DFT results

1. trigonal CdHgTe2 [P3m1, trigonal], neutral V_Te center (next to 1 Cd and 3 Hg), supercell size: 36 atoms: r2SCAN meta-GGA average outward breathing displacement of the defect's nearest neighbours -0.396 Å, largest displacement magnitude among host-lattice atoms 0.857 Å
2. spinel Hf3N4: revPBE volume 13.5 Å³/atom [lab value: Hf3N4 (I-43d): volume = 10.75 Å³/atom (diffraction)]
3. orthorhombic W2Se3Te [Pmc21, orthorhombic], two-dimensional (2D) nanosheet, layer number N = 1: r2SCAN meta-GGA (remark: doubtful: it includes the strain energy of another functional's geometry) formation enthalpy -0.46 eV/atom
4. MgSiAs2, (11-20) film, about 10 Å thick (on the ordered crystal's own axes): DFT-LDA computed minimum direct band gap 0.392 eV
5. tetragonal Na2LaLuO4 [I-4m2, tetragonal]: MACE-MPA-0 (machine-learned potential) formation enthalpy -2.90 eV/atom
6. monoclinic LuZrAu4 [C2/m, monoclinic]: PET-MAD-S 1.6 (machine-learned potential) volume 19.2 Å³/atom
7. tetragonal Pt3Al(101) surface [I4/mcm, tetragonal], 6.7 Å thick film: DFT (PBEsol) specific surface energy 1.96 J/m²
8. Sc2S2Se [I-4m2], (100) surface, 3.8 Å film: PET-OMat-S (machine-learned potential) specific surface energy 0.45 J/m²